Simulation summary

AlB2N3 (#8) | rSCAN | calculated largest spacing between adjacent energy levels near the Fermi level 3.610 eV | calculated occupied-unoccupied gap 3.610 eV
orthorhombic tridymite (silica) (#20), neutral O vacancy defect (Vac_O) (site 3 of 3), 36-site supercell | PBE+D3(BJ) | calculated largest spacing between adjacent energy levels near the Fermi level 5.379 eV | calculated occupied-unoccupied gap 5.379 eV [measured: undoped SiO2 (amorphous, fused silica): band gap = 9.0 eV (298 K)]
HfZrO4 (P21), N substituting for O (site 2 of 4), 12.5% N | HSE06@PBE | calculated largest spacing between adjacent energy levels near the Fermi level 2.228 eV | calculated occupied-unoccupied gap 1.765 eV | net spin magnetic moment per cell 1 Bohr magnetons | largest atomic spin magnetic moment 0.260 Bohr magnetons
rucklidgeite (PbBi2Te4) (R-3m), neutral Bi vacancy, 28-atom cell | vdW-DF-C09 | calculated largest spacing between adjacent energy levels near the Fermi level 0.699 eV | calculated occupied-unoccupied gap 0.000 eV [measured: PbBi2Te4 (R-3m): band gap = 0.23 eV (an indirect gap, at 17 K, by angle-resolved photoemission, on a single crystal)]
Bi4Sb2Te9 (#2), Ge on the Sb site (Ge_Sb), 1-in-4 replacement | r2SCAN+rVV10 | calculated largest spacing between adjacent energy levels near the Fermi level 0.523 eV | calculated occupied-unoccupied gap 0.000 eV
ordered ZnS0.5Se0.5 (#115), neutral S vacancy defect (Vac_S), 32-site supercell | PBE+D3(BJ) | calculated largest spacing between adjacent energy levels near the Fermi level 2.010 eV | calculated occupied-unoccupied gap 2.010 eV
w-boron nitride (#186), S on the N site (S_N), 1-in-18 replacement | DFT (PBEsol) | calculated largest spacing between adjacent energy levels near the Fermi level 3.986 eV | calculated occupied-unoccupied gap 0.000 eV [measured: undoped BN (hexagonal, P63/mmc): band gap = 5.97 eV (bulk)]
Cd7S5Se2 (#160) | HSE06@PBE | calculated largest spacing between adjacent energy levels near the Fermi level 1.355 eV | calculated occupied-unoccupied gap 1.355 eV
wurtzite silicon carbide, Ga on the Si site (Ga_Si), 1-in-18 replacement | r2SCAN+D3(BJ) | calculated largest spacing between adjacent energy levels near the Fermi level 2.574 eV | calculated occupied-unoccupied gap 0.000 eV [measured: undoped SiC (2H, P63mc): band gap = 3.2 eV]
GeBi2Te4 (#166), Pb on the Bi site (Pb_Bi), 1-in-8 replacement | rev-vdW-DF2 | calculated largest spacing between adjacent energy levels near the Fermi level 0.456 eV | calculated occupied-unoccupied gap 0.000 eV [measured: undoped GeBi2Te4 (R-3m): band gap = 0.2 eV (0 K)]
RbLi2H3 (#164), Mg on the Li site (Mg_Li), 25% Mg doping | r2SCAN meta-GGA | calculated largest spacing between adjacent energy levels near the Fermi level 2.432 eV | calculated occupied-unoccupied gap 0.000 eV
zinc metasilicate (#155), neutral O vacancy defect (Vac_O) (2-fold site), 40-site supercell | DFT (PBE) | calculated largest spacing between adjacent energy levels near the Fermi level 2.048 eV | calculated occupied-unoccupied gap 2.048 eV
ordered Ge1.5Si1.5N4 (#6) | RPBE | calculated largest spacing between adjacent energy levels near the Fermi level 3.281 eV | calculated occupied-unoccupied gap 3.281 eV
In2Ga2Se3Te (P3m1) | SCAN | calculated largest spacing between adjacent energy levels near the Fermi level 0.534 eV | calculated occupied-unoccupied gap 0.534 eV
orthorhombic silicon diselenide, Al on the Si site (Al_Si), biaxial ε∥ = +1% on (100), 8.33% Al | rev-vdW-DF2 (remark: doubtful: the moment doesn't fit the electron count, so bands are partly filled on this k-mesh) | calculated largest spacing between adjacent energy levels near the Fermi level 1.422 eV | calculated occupied-unoccupied gap 0.000 eV [measured: undoped SiSe2 (phase not stated): band gap = 2.4 eV]
Zn2STe (R3m), P substituting for S, 1 in 7 | DFT (PBE) | calculated largest spacing between adjacent energy levels near the Fermi level 0.563 eV | calculated occupied-unoccupied gap 0.000 eV [measured: undoped ZnS0.5Te0.5 (alloy): band gap = 2.36 eV]
Ga2Al2SnO8 (C2/m), neutral Al vacancy, 39-atom cell | DFT (PBEsol) | calculated largest spacing between adjacent energy levels near the Fermi level 2.410 eV | calculated occupied-unoccupied gap 0.015 eV
cubic diamond (carbon) | DFT (PBEsol) | calculated largest spacing between adjacent energy levels near the Fermi level 4.054 eV | calculated occupied-unoccupied gap 4.054 eV [measured: band gap = 5.4 eV (diamond, 0 K)]
InVC2 (R3m), P substituting for C (next to 1 In and 3 V), 25% P | revPBE (remark: doubtful: the moment doesn't fit the electron count, so bands are partly filled on this k-mesh) | calculated largest spacing between adjacent energy levels near the Fermi level 0.407 eV | calculated occupied-unoccupied gap 0.000 eV
InGa2As3 (#146), Zn on the In site (Zn_In) (site 2 of 2), 1-in-4 replacement | r2SCAN meta-GGA | calculated largest spacing between adjacent energy levels near the Fermi level 0.450 eV | calculated occupied-unoccupied gap 0.000 eV
MgIr2O4 (#227), neutral Mg-on-Ir antisite defect (Mg_Ir), 28-site supercell | DFT (PBEsol) | calculated largest spacing between adjacent energy levels near the Fermi level 0.800 eV | calculated occupied-unoccupied gap 0.000 eV
4H-cadmium iodide, Te on the I site (Te_I) (site 1 of 2), 1-in-16 replacement | PBE+D3(BJ) | calculated largest spacing between adjacent energy levels near the Fermi level 1.608 eV | calculated occupied-unoccupied gap 0.000 eV [measured: undoped CdI2 (P63mc): band gap = 3.47 eV (an indirect gap, at an unstated temperature, from the absorption edge)]
orthorhombic calcium chloride (#58), S on the Cl site (S_Cl), 25% S doping | HSE06@PBE | calculated largest spacing between adjacent energy levels near the Fermi level 3.456 eV | calculated occupied-unoccupied gap 1.794 eV | net spin magnetic moment per cell 1 Bohr magnetons | largest atomic spin magnetic moment 0.435 Bohr magnetons [measured: undoped CaCl2 (Pnnm): band gap = 10.5 eV (single crystal, XPS and quantum yield)]
YAl3N4 (#8) | HSE06@PBE | calculated largest spacing between adjacent energy levels near the Fermi level 3.615 eV | calculated occupied-unoccupied gap 3.615 eV
Cr2MnO4 (I41/amd), Bi substituting for Mn, 1 in 4 | HSE06 hybrid DFT | calculated largest spacing between adjacent energy levels near the Fermi level 2.534 eV | calculated occupied-unoccupied gap 0.000 eV | net spin magnetic moment per cell 10 Bohr magnetons | largest atomic spin magnetic moment 4.452 Bohr magnetons [measured: undoped Cr2MnO4 (Fd-3m): band gap = 2.5 eV (single crystal, 10 K, optical conductivity onset from reflectivity)]
scandium oxide (#167), Pb on the Sc site (Pb_Sc), 6.25% Pb doping | r2SCAN meta-GGA | calculated largest spacing between adjacent energy levels near the Fermi level 2.164 eV | calculated occupied-unoccupied gap 0.418 eV [measured: undoped Sc2O3 (Ia-3): band gap = 6.0 eV (approximate)]
SnSi2O6 (#5), Bi on the Sn site (Bi_Sn), 1-in-4 replacement | DFT-LDA | calculated largest spacing between adjacent energy levels near the Fermi level 2.204 eV | calculated occupied-unoccupied gap 0.360 eV
BaSr2Ti3O9 (#123), neutral interstitial O (O_i), 30-site supercell | HSE06 hybrid DFT (remark: doubtful: the cell's symmetry or starting geometry may have kept it from a lower structure) | calculated largest spacing between adjacent energy levels near the Fermi level 2.336 eV | calculated occupied-unoccupied gap 2.336 eV | largest atomic spin magnetic moment 1.189 Bohr magnetons
ordered W0.75Mo0.25S2 (#187), neutral S-on-W antisite defect (S_W) (site 2 of 2), 48-site supercell | r2SCAN meta-GGA | calculated largest spacing between adjacent energy levels near the Fermi level 0.284 eV | calculated occupied-unoccupied gap 0.191 eV [measured: W0.75Mo0.25S2 (alloy, P63/mmc): optical gap = 1.9 eV (1 layer, reflectance contrast at room temperature)]
ordered Na0.5Li0.5NbO3 (#146), Ta on the Nb site (Ta_Nb) (site 2 of 2), 1-in-8 replacement | DFT (PBE) | calculated largest spacing between adjacent energy levels near the Fermi level 3.230 eV | calculated occupied-unoccupied gap 3.230 eV
layered LiCoO2 (R-3m), under +2% of biaxial strain in the (0001) plane | PBE0 | calculated largest spacing between adjacent energy levels near the Fermi level 4.819 eV | calculated occupied-unoccupied gap 4.819 eV
SiGe (Ama2) | r2SCAN meta-GGA | calculated largest spacing between adjacent energy levels near the Fermi level 0.660 eV | calculated occupied-unoccupied gap 0.660 eV [measured: Si0.5Ge0.5 (alloy, amorphous): optical gap = 1.43 eV (film, hydrogenated a-Si,Ge:H, about 50 at.% Ge, magnetron sputtered, Tauc plot)]